Computed values

Compound	Symmetry	Theory	Result	experiment
ZrCuKSe3	Cmcm, orthorhombic	HSE06 hybrid DFT	computed least direct gap 1.04 eV; computed band gap with spin-orbit coupling 0.98 eV; density 4.85 g/cm³; energy above competing phases -47 meV/atom	band gap = 0.9 eV (powder, diffuse reflectance)
Mg2Ag3AsO6	P3112, trigonal	HSE06 hybrid DFT	computed least direct gap 2.18 eV; computed band gap with spin-orbit coupling 2.17 eV	-
La2Ba3GeS4	Cm, monoclinic	HSE06 hybrid DFT	computed least direct gap 0.46 eV; computed band gap with spin-orbit coupling 0.45 eV	-
Zn2SiO4	R-3	HSE06 hybrid DFT	computed least direct gap 4.83 eV	band gap = 5.4 eV (willemite)
Sn2NaI4Br	Cmcm, orthorhombic	HSE06 hybrid DFT	computed least direct gap 1.76 eV	-
Ta2O5	C2/c, monoclinic	HSE06 hybrid DFT	computed least direct gap 4.45 eV; density 7.62 g/cm³; energy above competing phases -124 meV/atom	Ta2O5 (Amm2): band gap = 4.0 eV (powder, diffuse reflectance); Ta2O5 (phase not stated): density = 8.311 g/cm³
WHfZn2Mg2La2O12	P2/c, monoclinic	HSE06 hybrid DFT	computed least direct gap 3.84 eV	-
BiYO4	I41/a, tetragonal	r2SCAN meta-GGA	computed least direct gap 1.48 eV	-
FeCaSr2Si4O12	C2, monoclinic	HSE06 hybrid DFT	computed least direct gap 4.11 eV	-
CsB4H	I4/mmm, tetragonal	HSE06 hybrid DFT	computed least direct gap 1.12 eV	-
RuIn14LiO24	P-1, triclinic	HSE06 hybrid DFT	computed least direct gap 2.50 eV	-
InZn2HgCuS5	P1, triclinic	HSE06 hybrid DFT	computed least direct gap 1.51 eV; computed band gap with spin-orbit coupling 1.51 eV	-
Ca12Si3O20H4	P-4, tetragonal	HSE06 hybrid DFT	computed least direct gap 5.75 eV	-
Zn2La2SbAsO2	Pmma, orthorhombic	HSE06 hybrid DFT	computed least direct gap 0.99 eV; computed band gap with spin-orbit coupling 0.82 eV; density 6.49 g/cm³; energy above competing phases 9 meV/atom	-
InCd2LiS4	P2/m, monoclinic	r2SCAN meta-GGA	computed least direct gap 1.58 eV; computed band gap with spin-orbit coupling 1.58 eV	-
CdZnSi2N4	Pc	HSE06 hybrid DFT	computed least direct gap 3.95 eV; computed band gap with spin-orbit coupling 3.59 eV; density 5.45 g/cm³; energy above competing phases 61 meV/atom	-